ordered Ba<sub>0.25</sub>Sr<sub>0.75</sub>O (#221), -1% biaxial strain in the (001) plane / HISS / lowest zone-center optical phonon frequency (negative if imaginary): 85.81 cm⁻¹
F<sub>6</sub>InNaSr (#149) / PET-MAD-S 1.6 (machine-learned potential) / incompressibility: 53 GPa
stannite Cu<sub>2</sub>GeSe<sub>4</sub>Zn, -3.6% uniaxial strain along [100] / LDA / cell volume per atom: 20.8 Å3/atom [experiment: unstrained Cu2GeSe4Zn (I-42m): volume = 21.73 Å³/atom (diffraction)]
BaLaAgS3 (Cmcm) / MACE-MPA-0 (machine-learned potential) / lowest zone-center optical phonon frequency (negative if imaginary): 42.60 cm⁻¹
CaCo<sub>2</sub>Zr<sub>2</sub> (#139) / HSE06 / cell volume per atom: 19.7 Å3/atom
Ge<sub>4</sub>IrRu (#123) / r2SCAN / lowest zone-center optical phonon frequency (negative if imaginary): 80.36 cm⁻¹
LaO<sub>6</sub>Sc<sub>3</sub> (#146) / r2SCAN (remark: doubtful) / electron effective mass m*: 3.30 mₑ
Ba<sub>2</sub>Br<sub>6</sub>KNa (#146) / HSE06 / calculated minimum direct band gap: 5.699 eV
MgTe<sub>2</sub> (#58) / r2SCAN / cell volume per atom: 30.5 Å3/atom [experiment: MgTe2 (Pa-3): volume = 28.89 Å³/atom (diffraction)]
BN<sub>4</sub>PSi (#146), +4.5% biaxial strain in the (10-10) plane / sX-LDA / calculated energy gap: 4.85 eV
Ge<sub>7</sub>Pb (#121) / GFN1-xTB (tight binding) / incompressibility: 65 GPa
Tl2LiIrCl6 (I4/m) / HSE12s / lowest zone-center optical phonon frequency (negative if imaginary): -95.96 cm⁻¹
Mg<sub>7</sub>O<sub>8</sub>Sr (#156) / MACE-MPA-0+D3(BJ) (machine-learned potential) / c<sub>44</sub>: 40.69 GPa / Poisson's ratio (Hill): 0.353 / polycrystalline longitudinal sound velocity: 7.021 km s⁻¹ / transverse elastic wave velocity in the polycrystal: 3.346 km s⁻¹ / Θ<sub>D</sub> (elastic): 477.7 K
Ag<sub>2</sub>GaInS<sub>4</sub> (#82) / optB88-vdW (remark: doubtful: it includes the strain energy of another functional's geometry) / enthalpy of formation: -0.57 eV per atom
RbMgCl3 (Pm-3m), +1% biaxial strain in the (110) plane / PET-OMAD-S+D3(BJ) (machine-learned potential) / lowest zone-center optical phonon frequency (negative if imaginary): 67.99 cm⁻¹
AgK<sub>2</sub>O<sub>4</sub>Sb (#82), -2% biaxial strain in the (001) plane / HSE06 / cell volume per atom: 18.9 Å3/atom
Sb<sub>2</sub>Te<sub>3</sub> (#11) / PBEsol / incompressibility: 24 GPa [experiment: Sb2Te3 (R-3m): bulk modulus = 40 GPa (equation of state with B' = 4.0)]
Br<sub>2</sub>Cs<sub>2</sub>I<sub>2</sub>Pt (#25) / r2SCAN / density ρ: 4.424 g cm⁻³ / average nearest-neighbour interatomic distance: 2.872 Å / a-axis lattice constant: 5.069 Å / lattice parameter b: 8.058 Å / c lattice constant: 8.036 Å / mean radius of the first coordination shell around the iodine site: 2.605 Å
PdZr (#63) / HSE06 / average DOS within approximately ±0.2 eV of the Fermi level: 0.428 states/eV per atom / average Fermi velocity: 3.894 10⁵ m/s
Cd<sub>2</sub>Hg<sub>3</sub>Se<sub>8</sub>Zn<sub>3</sub> (#156) / PBEsol (remark: doubtful) / c-axis phonon thermal conductivity κ<sub>ph</sub> at room temperature: 0.649 W m-1 K-1
Cu<sub>3</sub>Ni<sub>2</sub>Pt (#156) / HSEsol / cell volume per atom: 12.1 Å3/atom
WVC (P-3m1) / r2SCAN+SOC / enthalpy of formation: -0.35 eV per atom
Bi<sub>3</sub>O<sub>2</sub>SbTe<sub>4</sub> (#8) / GW (G0W0 from r2SCAN) / calculated minimum direct band gap: 1.320 eV
γ-CuTi, +3% biaxial strain in the (110) plane / EAM (force field) / lowest zone-center optical phonon frequency (negative if imaginary): 139.8 cm⁻¹
HfInTiZn (#99), +2.4% biaxial strain in the (001) plane, other dimensions held / HSE06 / calculated energy gap: 0.00 eV
Bi<sub>2</sub>Ca<sub>2</sub>O<sub>7</sub> (#12) / LDA (remark: doubtful: it includes the strain energy of another functional's geometry) / enthalpy of formation: -1.88 eV per atom
InMg<sub>2</sub>NaS<sub>2</sub>Se<sub>2</sub> (#42) / WC / calculated energy gap: 2.06 eV
LiAgAl2Te4 (I-4) / PBE0 / calculated minimum direct band gap: 3.325 eV
Ge<sub>2</sub>MoSb<sub>2</sub>Zr (#99) / rSCAN / cell volume per atom: 19.4 Å3/atom
Br<sub>6</sub>InK<sub>2</sub>Tl<sub>3</sub> (#5), +1.5% biaxial strain in the (001) plane / r2SCAN / calculated minimum direct band gap: 2.865 eV
MgS<sub>5</sub>Sn<sub>4</sub> (#166) / HSE06 / cell volume per atom: 23.3 Å3/atom
Mo<sub>2</sub>NbPt (#131) / MACE-MPA-0 (machine-learned potential) / G<sub>VRH</sub>: 71.17 GPa / VRH Young's modulus: 193.4 GPa / c<sub>11</sub>: 390.3 GPa / c<sub>12</sub>: 145.1 GPa / c<sub>13</sub>: 152.3 GPa / c<sub>33</sub>: 375.2 GPa